First-principles data

1. Li2Si2O5 (space group Ccc2), Cd substituting for Li, 25% Cd: PBEsol cell parameter a 5.956 Å, b-axis length 14.81 Å, cell parameter along the c axis 4.933 Å, average distance from the dopant site to its 4 nearest neighbors 2.433 Å, change in cell volume per atom 5.870 %
2. tetragonal γ-lithium metaaluminate: PBEsol cell parameter a 5.173 Å, cell parameter along the c axis 6.265 Å; vs experiment: a = 5.169, c = 6.268 Å (γ, tetragonal)
3. PtSTe (space group P-3m1): r2SCAN+D3(BJ) cell parameter a 3.818 Å, cell parameter along the c axis 9.922 Å
4. Pt2S2SeTe (space group Pm), I substituting for Se, 1 in 4: PBE+D3(BJ) cell parameter a 4.767 Å, b-axis length 3.776 Å, cell parameter along the c axis 6.556 Å, average distance from the dopant site to its 3 nearest neighbors 2.690 Å, change in cell volume per atom 2.213 %
5. MnAu2Al (space group Fm-3m): PBE cell parameter a 6.386 Å; vs experiment: a = 6.36 Å (L21, 298 K)
6. silicon dioxide (SiO2) (space group C2): PBEsol cell parameter a 7.631 Å, b-axis length 12.01 Å, cell parameter along the c axis 4.938 Å, lattice angle β of the conventional cell 113.8 deg
7. brannerite-type cadmium metavanadate (space group C2/m): PBEsol cell parameter a 9.376 Å, b-axis length 3.540 Å, cell parameter along the c axis 6.951 Å, theoretical density 4.861 g/cm^3, average nearest-neighbor distance 1.781 Å, lattice angle β of the conventional cell 113.2 deg; vs experiment: a = 9.37, c = 6.955 Å (powder X-ray diffraction, on the paper's own axes), density = 4280 kg/m³, or 4.28 g/cm³
8. HfZrO4 (space group Pmn21), Sc substituting for Zr, 1 in 4: r²SCAN cell parameter a 3.227 Å, b-axis length 9.701 Å, cell parameter along the c axis 4.846 Å, average distance from the dopant site to its 6 nearest neighbors 2.119 Å, change in cell volume per atom -0.012 %
9. CoPtSi4 (space group R-3m): PBEsol cell parameter a 3.870 Å, cell parameter along the c axis 19.58 Å
10. PtPdGeSi (space group P21/m), Cu substituting for Pt, 25% Cu: PBE cell parameter a 5.668 Å, b-axis length 3.617 Å, cell parameter along the c axis 6.199 Å, average distance from the dopant site to its 10 nearest neighbors 2.717 Å, change in cell volume per atom -0.791 %
11. ordered Ga0.5Al0.5N (space group Pmc2_1): PBEsol cell parameter a 3.150 Å, b-axis length 5.444 Å, cell parameter along the c axis 5.100 Å, theoretical density 4.737 g/cm^3, average nearest-neighbor distance 1.906 Å, smallest interatomic separation 1.891 Å
12. ordered Ti0.5Zr0.5S1.5Se0.5 (space group P3m1), Lu dopant on a Zr site (LuZr), 1 out of 4: rev-vdW-DF2 cell parameter a 3.575 Å, cell parameter along the c axis 11.59 Å, average distance from the dopant site to its 6 nearest neighbors 2.609 Å, change in cell volume per atom 0.185 %
13. Au2CuSn3 (space group P-3m1): PBEsol cell parameter a 4.267 Å, cell parameter along the c axis 16.04 Å, theoretical density 10.68 g/cm^3, average nearest-neighbor distance 2.702 Å, smallest interatomic separation 2.591 Å
14. corundum-type Ti2O3 (space group R-3c), Sn substituting for Ti, 25% Sn: PBEsol cell parameter a 5.306 Å, cell parameter along the c axis 13.79 Å, average distance from the dopant site to its 6 nearest neighbors 2.451 Å, change in cell volume per atom 9.874 %
15. CdI2-type magnesium dichloride, Ag dopant on a Mg site (AgMg), 1 out of 9: PBE+D3(BJ) cell parameter a 3.629 Å, cell parameter along the c axis 5.781 Å, average distance from the dopant site to its 6 nearest neighbors 2.600 Å, change in cell volume per atom -0.024 %
16. AuGaAl (space group I-4m2), In substituting for Ga, under +4.5% of biaxial strain in the (001) plane, 1 in 8: PBEsol cell parameter a 4.450 Å, cell parameter along the c axis 5.762 Å, average distance from the dopant site to its 10 nearest neighbors 2.941 Å, change in cell volume per atom 1.282 %
17. Cu2InAlO4 (space group Pnnm): PBE cell parameter a 5.476 Å, b-axis length 11.49 Å, cell parameter along the c axis 3.099 Å
18. In3NPAs (space group P3m1), S dopant on a N site (SN), 1 out of 4: PBE cell parameter a 4.144 Å, cell parameter along the c axis 10.04 Å, average distance from the dopant site to its 4 nearest neighbors 2.738 Å, change in cell volume per atom 4.722 %
19. CaSi4 (space group Fmmm): PBE (remark: doubtful) cell parameter a 6.474 Å, b-axis length 6.660 Å
20. WMo2Si6 (space group C222), P dopant on a Si site (PSi) (next to 4 Mo, 5 Si and 1 W), 1 out of 24: r²SCAN cell parameter a 4.586 Å, b-axis length 7.930 Å, cell parameter along the c axis 6.594 Å, average distance from the dopant site to its 10 nearest neighbors 2.615 Å, change in cell volume per atom 0.086 %
21. CGeSi4 (space group Imm2): PBEsol cell parameter a 3.594 Å, b-axis length 3.599 Å, cell parameter along the c axis 15.54 Å, theoretical density 3.255 g/cm^3, average nearest-neighbor distance 2.173 Å, smallest interatomic separation 2.042 Å
22. Au3Ag3Sn2 (space group P-6m2): PBEsol cell parameter a 5.968 Å, cell parameter along the c axis 4.773 Å
23. ε-FeSi (space group P213): PBEsol cell parameter a 4.421 Å; vs experiment: a = 4.489 Å (cubic)
24. Hg2ZnS2Se (space group P3m1): PBE cell parameter a 4.151 Å, cell parameter along the c axis 10.34 Å